{"compound": "ordered Cd₀.₅Zn₀.₅Se₀.₅S₀.₅", "space_group": "Pmm2, #25", "method": "HSE06", "calculated band gap [eV]": 1.98, "measured": "Cd0.5Zn0.5Se0.5S0.5 (wurtzite, P63mc): band gap 2.45 eV (film, 300 K, optical transmission)"}
{"compound": "KCd(CO₃)F", "space_group": "P-6m2, #187", "method": "HSE06", "calculated band gap [eV]": 3.84, "measured": "optical gap 5.46 eV (powder, UV-vis diffuse reflectance)"}
{"compound": "ScIn₂GaCl₆", "space_group": "Fm-3m, #225", "method": "an optimally tuned hybrid with spin-orbit coupling", "calculated band gap [eV]": 3.71}
{"compound": "Ta2Ni3Se8", "space_group": "Pbam", "method": "HSE06", "calculated band gap [eV]": 0.85}
{"compound": "KInTe₂", "space_group": "I4/mcm, #140", "method": "DD-RSH-CAM with spin-orbit coupling", "calculated band gap [eV]": 1.95}
{"compound": "BaGaSnH", "space_group": "P3m1, #156", "method": "HSE06", "calculated band gap [eV]": 0.82}
{"compound": "FrRbO", "space_group": "F-43m, #216", "method": "r²SCANh", "calculated band gap [eV]": 2.05}
{"compound": "alpha-NaFeO2-type SrHfN₂", "method": "HSE06 with spin-orbit coupling", "calculated band gap [eV]": 1.12}
{"compound": "RbCa2ScO4", "space_group": "Cmmm", "method": "HSE06", "calculated band gap [eV]": 4.65}
{"compound": "NiCr₂Se₂S₂", "space_group": "C2/m, #12", "method": "HSE06", "calculated band gap [eV]": 1.43}
{"compound": "K₂UO₄", "space_group": "I4/mmm, #139", "method": "HSE06", "calculated band gap [eV]": 3.92}
{"compound": "Zr2N2S", "space_group": "P-3m1", "method": "HSE06", "calculated band gap [eV]": 1.42, "measured": "Zr2N2S (P63/mmc): optical gap 2.9 eV (film, nanostructure, 99 nm, ellipsometry)"}
{"compound": "ordered K₀.₅Na₀.₅CdP", "space_group": "Pmma, #51", "method": "HSE06", "calculated band gap [eV]": 0.94}
{"compound": "Ge₂P₂S₆", "space_group": "R-3, #148", "method": "r²SCAN+rVV10", "calculated band gap [eV]": 1.85}
{"compound": "Li₂Hg₂Te₃", "space_group": "I-4m2, #119", "method": "HSE06", "calculated band gap [eV]": 0.89}
{"compound": "MoN2H", "space_group": "P3m1", "method": "r²SCAN", "calculated band gap [eV]": 0.00}